Simulation summary

| compound | space group | system | method | volume [Å³/atom] | expt. |
|---|---|---|---|---|---|
| Bi2O9SrTa2 | #139 | at 6 GPa | PBEsol | 12.8 | Bi2O9SrTa2 (I4/mmm) at ambient pressure: volume 13.85 Å³/atom (diffraction) |
| Au3SbBi2 | P3m1 | - | PET-OMAD-S (machine-learned potential) | 26.4 | - |
| AlCu | P4/nmm | - | SevenNet-0 (machine-learned potential) | 13.5 | AlCu (C2/m): volume 14.03 Å³/atom (diffraction) |
| O5TiW | #31 | -0.5% biaxial strain in the (001) plane | MACE-MPA-0 (machine-learned potential) | 13.6 | - |
| Fe | #139 | -1.2% uniaxial strain along [001] | PBE | 10.7 | unstrained Fe (Im-3m): volume 11.70 Å³/atom (8 K, diffraction) |
| Si4TaZr | #22 | +3% uniaxial strain along [001] | PBE | 15.8 | - |
| ZrTiN2Cl2 | Pmm2 | - | LDA | 17.1 | - |
| ordered TaW0.25Mo0.75N2 | #12 | +1.5% biaxial strain in the (010) plane | r2SCAN | 10.6 | - |
| Pd | - | - | r2SCAN+SOC | 15.0 | volume 14.75 Å³/atom (diffraction) |
| B2 AuMg | #221 | - | EAM (force field) | 19.1 | volume 17.31 Å³/atom (diffraction) |
| AsBaCu2P | #99 | - | PBEsol | 23.0 | - |
| anatase O2Ti | - | -1% uniaxial strain along [001] | rigid-ion Morse (force field) | 11.4 | unstrained O2Ti (I41/amd): volume 11.17 Å³/atom (diffraction) |
| AlB2As3 | P3m1 | - | rVV10 | 17.9 | - |
| CGeSi2 | #160 | - | PBEsol | 14.9 | - |
| wurtzite GaSb | P63mc | -2% biaxial strain in the (10-10) plane | PET-OMAD-S (machine-learned potential) | 27.8 | - |
| B2C2MnNi3 | #187 | - | LDA | 7.9 | - |
| Ga6InSb7 | #160 | - | RPBE | 32.6 | - |
| KCu4S3 | P4/mmm | - | r2SCAN | 17.3 | - |
| trigonal Te | - | -1% biaxial strain in the (0001) plane | PBE+D4 | 32.3 | unstrained Te (P3121): volume 34.00 Å³/atom (diffraction) |
| W2Mo2SSe7 | Pm | - | LDA | 19.3 | - |
| MgO2Sn | #99 | - | MACE-MPA-0+D3(BJ) (machine-learned potential) | 17.1 | - |
| OZn | - | -2.4% biaxial strain in the (0001) plane | Tersoff (force field) | 11.5 | unstrained OZn (P63mc): volume 11.80 Å³/atom (diffraction) |
| Al3In | Pm-3m | +1.5% biaxial strain in the (111) plane | LDA | 18.3 | - |
| Cu5Ni | #12 | -1% biaxial strain in the (001) plane | LDA | 10.6 | - |